Ruddlesden–Popper Sr3Ti2O7 (I4/mmm) by r2SCANh → computed energy band gap 3.21 eV [observed: band gap = 3.44 eV (powder, 295 K, diffuse reflectance)]
Ba4NaSb3O12 (Im-3m) by HSE06+D3 → computed energy band gap 3.94 eV
As2O5 (P212121) by hybrid DFT (HSE06) → computed energy band gap 3.82 eV
Cu2CsI3 (Cmcm) by r2SCAN0 → computed energy band gap 4.27 eV
W2BiErO9 (Pnma), based on the r2SCAN crystal structure by r2SCAN0 (remark: 4f levels left out) → computed energy band gap 5.18 eV
Ga3CuK2Se6 (C2/c) by HSEsol → computed energy band gap 2.36 eV
trigonal Cs3Sb2Cl9 (P321) by vdW-DF3-opt2 → computed energy band gap 2.25 eV [observed: optical gap = 2.86 eV (single crystal, 295 K, UV-vis absorption edge)]
Al4BaSe7 (Pc) by vdW-DF2 → computed energy band gap 2.05 eV
Al2ZnO4 spinel (Fd-3m) by r2SCAN0 → computed energy band gap 7.34 eV
Sr4V2O21Se6 (Fdd2) by AM05 → computed energy band gap 2.73 eV [observed: band gap = 2.66 eV (powder, UV-vis diffuse reflectance)]
InYBa2Se5 (Cmc21), structure relaxed with r2SCAN+rVV10 by G₀W₀@PBE → computed energy band gap 2.25 eV [observed: band gap = 2.31 eV (powder, diffuse reflectance)]
chalcopyrite MgSiP2 (I-42d), on the r2SCAN structure by DD-r2SCANH → computed energy band gap 2.24 eV [observed: band gap = 2.34 eV (chalcopyrite, UV-vis-NIR transmittance)]
NbInSr2O6 (P21/c) by BLYP → computed energy band gap 3.28 eV
V4Ba2Te3O18 (C2/c) by PBE0 → computed energy band gap 5.06 eV
lillianite (Bi2Pb3S6) by PBE0 (remark: it relaxed far from the starting structure) → computed energy band gap 1.80 eV
NaLuS2 (R-3m), on the r2SCAN structure by G₀W₀@r2SCAN, plus r2SCAN's shift by spin-orbit coupling → computed energy band gap 3.97 eV
magnetite (Fe3O4) (Fd-3m) by rVV10 → computed energy band gap 0.00 eV
B1 BaTe, structure relaxed with r2SCAN+rVV10 by G₀W₀@r2SCAN → computed energy band gap 3.03 eV
KCN (Pmmn) by DFT (LDA) → computed energy band gap 4.70 eV
SrLiBO3 (P21/c) by BLYP → computed energy band gap 4.42 eV [observed: SrLiBO3 (P21/c): optical gap = 5.81 eV (powder, Gd-doped phosphor study, sol-gel, diffuse reflectance)]
CdI2-type PdTe2 by r2SCANh → computed energy band gap 0.00 eV [observed: band gap = 0 eV (C6, a metal, no gap)]
ScSI (Pmmn), structure relaxed with r2SCAN+rVV10 by G₀W₀@r2SCAN → computed energy band gap 3.38 eV
marshite (CuI) by RPBE → computed energy band gap 1.11 eV [observed: band gap = 3.0 eV (approximate)]
trigonal ZrLi2F6 by HSE06+D3 → computed energy band gap 9.18 eV
marcasite CrSb2 by PBE0 → computed energy band gap 0.00 eV [observed: band gap = 0.07 eV (marcasite)]
In2Li2SiSe6 (Cc), structure relaxed with r2SCAN+rVV10 by DD-r2SCANH with spin-orbit coupling → computed energy band gap 2.91 eV [observed: band gap = 2.54 eV (powder)]
Ru2Ge3 (P-4c2) by B3LYP → computed energy band gap 1.16 eV [observed: band gap = 0.34 eV (tetragonal high-temperature phase, high-temperature phase, gap derived from resistivity, resistivity vs temperature)]
tetragonal CsO2 by hybrid DFT (HSE06) → computed energy band gap 2.27 eV
BiPS4 (Ibca), structure relaxed with r2SCAN+rVV10 by B3LYP → computed energy band gap 2.69 eV
B1 RbCl, structure relaxed with r2SCAN+rVV10 by G₀W₀@r2SCAN → computed energy band gap 8.33 eV [observed: band gap = 8.2 eV (NaCl type)]
K2CuIn3Se6 (C2/c) by r2SCAN0 → computed energy band gap 2.90 eV
InYBa2Te5 (Cmc21), structure relaxed with r2SCAN+rVV10 by HLE17 → computed energy band gap 1.03 eV [observed: band gap = 1.36 eV (powder, diffuse reflectance)]